Computed values

* NbGa$_3$ [I4/mmm, #139]: MACE-MPA-0 (machine-learned potential) average volume per atom 15.8 Å³ per atom [experimental value: volume = 15.69 Å³/atom (diffraction)]
* 2H-SnS$_2$, at 1.5 GPa: PET-MAD-S 1.6+D3(BJ) (machine-learned potential) average volume per atom 22.0 Å³ per atom